DFT results

D022 TaGa3, +2% biaxial strain parallel to (001) by PET-OMAD-S (machine-learned potential) (remark: without LO-TO splitting) => maximum zone-center phonon frequency (no LO-TO splitting) 193 1/cm
Ta3Se4 [C2/m, No. 12] by PET-OMat-S (machine-learned potential) (remark: without LO-TO splitting) => maximum zone-center phonon frequency (no LO-TO splitting) 248 1/cm
silver bifluoride (AgHF2) [R-3m, No. 166] by r²SCAN+D4 (remark: without LO-TO splitting) => maximum zone-center phonon frequency (no LO-TO splitting) 1469 1/cm
TiCrN2 [Pmm2, No. 25], constrained to the TiWN2 lattice by SevenNet-l3i5 (machine-learned potential) (remark: without LO-TO splitting) => maximum zone-center phonon frequency (no LO-TO splitting) 507 1/cm
Ge7Sn [P3m1, No. 156], -1.5% biaxial strain parallel to (0001) by PBE (remark: without LO-TO splitting) => maximum zone-center phonon frequency (no LO-TO splitting) 276 1/cm [experiment: Ge0.875Sn0.125 (alloy, diamond cubic, biaxially strained, Fd-3m): highest zone-centre phonon = 295 cm⁻¹ (film, 125 K, Raman spectroscopy)]
Na2LiSbO4 [P-6m2, No. 187], +0.5% biaxial strain parallel to (0001) by PBEsol (remark: without LO-TO splitting) => maximum zone-center phonon frequency (no LO-TO splitting) 790 1/cm
GeSi3 [P-4m2, No. 115] by PET-OMAD-S (machine-learned potential) (remark: without LO-TO splitting) => maximum zone-center phonon frequency (no LO-TO splitting) 483 1/cm [experiment: Si0.75Ge0.25 (diamond-type random alloy, Fd-3m): highest zone-centre phonon = 502 cm⁻¹ (film, 300 K, Raman scattering)]
TaAu7 [Im-3m, No. 229] by EAM (force field) (remark: without LO-TO splitting) => maximum zone-center phonon frequency (no LO-TO splitting) 124 1/cm
GaAl2PAs2 [I-4m2, No. 119] by PET-MAD-S 1.6 (machine-learned potential) (remark: without LO-TO splitting) => maximum zone-center phonon frequency (no LO-TO splitting) 412 1/cm
CdSnNSb [P3m1] by PBE (remark: without LO-TO splitting) => maximum zone-center phonon frequency (no LO-TO splitting) 529 1/cm
molybdenum phosphide (MoP) [P63/mmc, No. 194], +3% biaxial strain parallel to (0001) by r²SCAN (remark: without LO-TO splitting) => maximum zone-center phonon frequency (no LO-TO splitting) 437 1/cm [experiment: unstrained MoP (P-6m2): highest zone-centre phonon = 409 cm⁻¹ (single crystal, Raman at room temperature)]
half-Heusler titanium nickel tin, +2.25% biaxial strain parallel to (001) by PBE (remark: without LO-TO splitting) => maximum zone-center phonon frequency (no LO-TO splitting) 240 1/cm [experiment: unstrained TiNiSn (F-43m): highest zone-centre phonon = 255 cm⁻¹ (Raman spectroscopy)]
Sr2InPO6 [P4/mmm] by MACE-MPA-0 (machine-learned potential) (remark: without LO-TO splitting) => maximum zone-center phonon frequency (no LO-TO splitting) 1044 1/cm
B3P2As [I-4m2, No. 119], -0.5% [100] uniaxial strain by GFN1-xTB (tight binding) (remark: without LO-TO splitting) => maximum zone-center phonon frequency (no LO-TO splitting) 766 1/cm
Ba3ZrNb2O9 [P4/mmm, No. 123] by MACE-MPA-0 (machine-learned potential) (remark: without LO-TO splitting) => maximum zone-center phonon frequency (no LO-TO splitting) 603 1/cm
Sn2CGe [Pmn21, No. 31] by PET-OMAD-S (machine-learned potential) (remark: without LO-TO splitting) => maximum zone-center phonon frequency (no LO-TO splitting) 547 1/cm
Li9P2N [R-3m, No. 166], -1.5% biaxial strain parallel to (10-10) by PBEsol (remark: without LO-TO splitting) => maximum zone-center phonon frequency (no LO-TO splitting) 704 1/cm
Mg4STe3 [P-4m2] by PET-OMat-S (machine-learned potential) (remark: without LO-TO splitting) => maximum zone-center phonon frequency (no LO-TO splitting) 305 1/cm
CoRu [P4/nmm] by PET-OMat-S (machine-learned potential) (remark: without LO-TO splitting) => maximum zone-center phonon frequency (no LO-TO splitting) 238 1/cm
Zn4GeSiO8 [I-4, No. 82] by MACE-MPA-0+D3(BJ) (machine-learned potential) (remark: without LO-TO splitting) => maximum zone-center phonon frequency (no LO-TO splitting) 856 1/cm
scandium oxide (Sc2O3) [R-3c, No. 167] by LDA (remark: without LO-TO splitting) => maximum zone-center phonon frequency (no LO-TO splitting) 655 1/cm [experiment: Sc2O3 (Ia-3): highest zone-centre phonon = 669 cm⁻¹ (powder, Raman)]
rock-salt NaCl [Fm-3m] by LDA (remark: without LO-TO splitting) => maximum zone-center phonon frequency (no LO-TO splitting) 190 1/cm [experiment: NaCl (Fm-3m): highest zone-centre phonon = 164 cm⁻¹ (film, far-infrared transmission)]
hafnium diselenide (HfSe2) [P63/mmc, No. 194] by r²SCAN+rVV10 (remark: without LO-TO splitting) => maximum zone-center phonon frequency (no LO-TO splitting) 236 1/cm
CdO [F-43m] by PET-OMat-S (machine-learned potential) (remark: without LO-TO splitting) => maximum zone-center phonon frequency (no LO-TO splitting) 315 1/cm [experiment: CdO (rocksalt, Fm-3m): highest zone-centre phonon = 262 cm⁻¹ (infrared measurements)]
K2ZnO2 [Immm, No. 71] by PBEsol (remark: without LO-TO splitting) => maximum zone-center phonon frequency (no LO-TO splitting) 502 1/cm
CoNiTe2 [P-3m1], +1% uniaxial strain along [0001] by PBE (remark: without LO-TO splitting) => maximum zone-center phonon frequency (no LO-TO splitting) 195 1/cm
SnGeSi2O8 [Cmmm, No. 65] by PBE (remark: without LO-TO splitting) => maximum zone-center phonon frequency (no LO-TO splitting) 835 1/cm
zincblende SiGe [F-43m, No. 216], +3.6% biaxial strain parallel to (110), zero out-of-plane strain by PET-MAD-S 1.6 (machine-learned potential) (remark: without LO-TO splitting) => maximum zone-center phonon frequency (no LO-TO splitting) 391 1/cm [experiment: Si0.5Ge0.5 (diamond-type random alloy, Fd-3m): highest zone-centre phonon = 490 cm⁻¹ (film, 300 K, Raman scattering)]
ZrS2 [P-3m1] by PBE+D3(BJ) (remark: without LO-TO splitting) => maximum zone-center phonon frequency (no LO-TO splitting) 324 1/cm [experiment: highest zone-centre phonon = 335 cm⁻¹ (Raman at room temperature)]
sulvanite-type copper niobium sulfide, +1% [001] uniaxial strain by PBEsol (remark: without LO-TO splitting) => maximum zone-center phonon frequency (no LO-TO splitting) 431 1/cm [experiment: unstrained Cu3NbS4 (P-43m): highest zone-centre phonon = 440 cm⁻¹ (infrared reflectivity)]
wurtzite beryllium oxide, -3% [0001] uniaxial strain by PBEsol (remark: without LO-TO splitting) => maximum zone-center phonon frequency (no LO-TO splitting) 882 1/cm [experiment: unstrained BeO (bromellite, P63mc): highest zone-centre phonon = 1097 cm⁻¹ (Raman)]
hcp Ag [P63/mmc] by GFN1-xTB (tight binding) (remark: without LO-TO splitting) => maximum zone-center phonon frequency (no LO-TO splitting) 161 1/cm